crystal; symmetry; case; method; remark; result; measured
Ti₂TaC₂; C2/c, no. 15; -; r²SCAN; -; "e-ph coupling constant 0.375; electronic MFP λe (T = 300 K) 6.396 nm"; -
SnGe3O4; P1; +0.75% biaxial strain in the (001) plane; r2SCAN+rVV10; without LO-TO splitting; maximum zone-center phonon frequency (no LO-TO splitting) 593 cm^-1; -
cubic calcium fluoride; -; -; rSCAN; -; calculated band gap 7.95 eV; band gap = 12.5 eV
GeSi7; Cm; -2.4% biaxial strain in the (001) plane; PBEsol+SOC; without LO-TO splitting; maximum zone-center phonon frequency (no LO-TO splitting) 521 cm^-1; -
MoBr₆; P3̄1m, no. 162; -; r2SCAN+D3(BJ); -; atomic volume 28.9 Å³/atom; -
PbB₂ZrS₃O₃; P1, no. 1; -; LDA; -; electron effective mass m* 0.98 mₑ; -
AgAlO2; I-42d; -; r²SCAN; -; atomic volume 12.7 Å³/atom; AgAlO2 (P63/mmc): volume = 11.09 Å³/atom (diffraction)
ZrWNb₂; Fm3̄m, no. 225; -; HSE06; doubtful: it includes the strain energy of another functional's geometry; enthalpy of formation 0.12 eV atom⁻¹; -
RbInPH; P63mc; -; M05-2X; -; calculated minimum direct band gap 4.150 eV; -
GaAl2BN4; I-4; -; r2SCAN+D3(BJ); -; atomic volume 9.3 Å³/atom; -
ZnCd₃STe₃; P3m1, no. 156; -; HSE06; -; enthalpy of formation -0.57 eV atom⁻¹; -
SrCaCl4; P4/mmm; -; rVV10; doubtful: the cell and its end members may not have kept one structure; energy relative to the composition-weighted average of SrCl₂ and CaCl₂ in their Fm3̄m forms 6.928 meV/atom; -